Calculated properties

When a neutral Ba vacancy defect (Vac_Ba) in tetragonal BaIrAs3 (barium iridium arsenide) (I4mm) (Ba-rich growth conditions) is calculated with DFT-r2SCAN, the energy of formation is 2.88 eV.
We ran DFT-HSE06 on anti-K2NiF4-type Ca4Bi2O and found that its calculated bandgap is 1.45 eV.
When hexagonal YIr3Sn2 intermetallic (P6mm) is calculated with DFT-r2SCAN, the total magnetic moment per atom is 0.00 μB per atom.
When triclinic Ba7Ca8Ni(O2)16 (P1) (without spin polarization) is calculated with PBE0, the calculated bandgap is 4.48 eV.
When orthorhombic KBaCuTeO6 (Imm2) is calculated with r²SCAN+rVV10, the mass density is 4.86 g cm⁻³, the energy above the convex hull of competing phases is 119 meV atom⁻¹ and the cohesive energy is 4.27 eV/atom.
We ran DFT-r2SCAN on orthorhombic MgMo3B8 (magnesium molybdenum boride) (Fmmm) and found that its incompressibility is 279 GPa.
When tetragonal Ba16Cu7ThHfTe7O48 (P4/mmm) is calculated with r²SCAN+U (remark: the magnetic order is undecided), the total magnetic moment per atom is 0.01 μB per atom.
We ran DFT-r2SCAN on Th7CoCu3Si9 (P-6) and found that its calculated bandgap is 0.00 eV.
When rhombohedral ordered Cd0.5Zn0.5Te (R3m) is calculated with HSE06+D3, the calculated bandgap is 1.79 eV.
When cubic FeScTe (iron scandium telluride) (F-43m) is calculated with DFT-r2SCAN, the mean atomic volume is 19.4 Å³/atom.
We ran DFT-r2SCAN on orthorhombic RhIrSb (rhodium iridium antimonide) (Pnma) and found that its modulus of rigidity (G) is 54 GPa and its Young's modulus E is 147 GPa.
When trigonal CaPbLaOF5 (P3m1) (ion: Mn2+) is calculated with a hybrid's calculation of manganese's light (HSE06 ΔSCF on r²SCAN+U's structure, scaled to measurement), the luminescence energy of divalent manganese is 2.42 eV.
We ran r²SCAN+U on tetragonal SrCuMg30O32 (strontium copper magnesium oxide) (P4/mmm) and found that its modulus of rigidity (G) is 121 GPa and its Young's modulus E is 291 GPa.
We ran DFT-HSE06 on monoclinic LiCu3Sn2O6 (lithium copper tin oxide) (C2/m) and found that its calculated Eg (direct) is 2.03 eV and its calculated band gap in the presence of spin-orbit coupling is 2.02 eV. Experimentally, LiCu3Sn2O6 (C2/c) has a band gap of 2.2 eV (powder, diffuse reflectance at room temperature).
When trigonal Au2InGaO4 (gold indium gallium oxide) (P-3m1) is calculated with DFT-HSE06, the calculated bandgap is 0.94 eV.
We ran DFT-PBEsol on the (010) surface of Zn2Ta3O5N3 (Cmc21) and found that its E_surf is 0.73 J m-2.